* magnesium metagermanate in P2_1/m, uniaxial strain ∥ [010]: +3%, transverse dimensions constant: r²SCAN+D3(BJ) calculated lowest direct bandgap 3.727 eV [lab value: unstrained MgGeO3 (Pbca): optical gap = 5.68 eV (polycrystal, 295 K, diffuse reflectance)]